| compound | space group | experiment | method | volume [Å³ per atom] |
|---|---|---|---|---|
| NbAu<sub>2</sub> | P6/mmm, hexagonal | volume 16.69 Å³/atom (diffraction) | SCAN | 17.0 |